We ran PBE+D3(BJ) on a neutral Te vacancy (next to 3 Bi and 3 Sb) in BiSbSeTe2 (P1) (30-atom cell) and found that its calculated widest band gap in the vicinity of the Fermi level is 0.232 eV and its calculated ε(lowest unoccupied) − ε(highest occupied) is 0.232 eV. We ran r²SCAN on the neutral Ti vacancy in n = 2 Ruddlesden–Popper Ti2Sr3O7 (simulation box of 24 atoms) and found that its calculated widest band gap in the vicinity of the Fermi level is 1.433 eV and its calculated ε(lowest unoccupied) − ε(highest occupied) is 0.000 eV. In experiments on undoped Ti2Sr3O7 (layered perovskite, I4/mmm), the band gap is 3.2 eV. When a F substitutional on O (next to 3 Sn) in Sn3Zn2O8 (P6_3mc) (substituted fraction x = 1/16) is calculated with r²SCAN, the calculated widest band gap in the vicinity of the Fermi level is 1.654 eV and the calculated ε(lowest unoccupied) − ε(highest occupied) is 0.000 eV. When a Ge substitutional on P (next to 2 Al and 2 Ga) in InAlGaP2As (Cm) (substituted fraction x = 1/12) is calculated with PBE+D3(BJ), the calculated widest band gap in the vicinity of the Fermi level is 0.914 eV and the calculated ε(lowest unoccupied) − ε(highest occupied) is 0.000 eV. We ran HSE on MgSnO3 (magnesium metastannate) (R3m) (biaxially strained by +2% in the ordered crystal's own (0001) plane) and found that its calculated widest band gap in the vicinity of the Fermi level is 0.955 eV and its calculated ε(lowest unoccupied) − ε(highest occupied) is 0.955 eV. Measurements on MgSnO3 (phase not stated) find an optical gap of 3.38 eV (film, direct allowed, spray-deposited from 1:1 Mg:Sn solution, annealed at 500 C, Tauc plot). When a N substitutional on O (6-fold site) in BaSrTi2O6 (BST50) (I4mm) (substituted fraction x = 1/24) is calculated with GGA-PBEsol, the calculated widest band gap in the vicinity of the Fermi level is 1.198 eV and the calculated ε(lowest unoccupied) − ε(highest occupied) is 0.120 eV. In the lab, Ba0.5Sr0.5TiO3 (alloy, Pm-3m) shows an optical gap of 3.05 eV (film, spin-coated at 5500 rpm on Si(100), annealed 850 C, reflectance Tauc plot). We ran GGA-PBE on a Ga substitutional on Cd in ZnCdTe2 (P-4m2) (substituted fraction x = 1/8) and found that its calculated widest band gap in the vicinity of the Fermi level is 0.519 eV and its calculated ε(lowest unoccupied) − ε(highest occupied) is 0.000 eV. We ran GGA-PBEsol on GaAl3N4 (Pm-3m) and found that its calculated widest band gap in the vicinity of the Fermi level is 1.768 eV and its calculated ε(lowest unoccupied) − ε(highest occupied) is 1.768 eV. Experimentally, Al0.75Ga0.25N (alloy, wurtzite, P63mc) has a band gap of 5.25 eV (film, 300 K, deep-UV photoluminescence).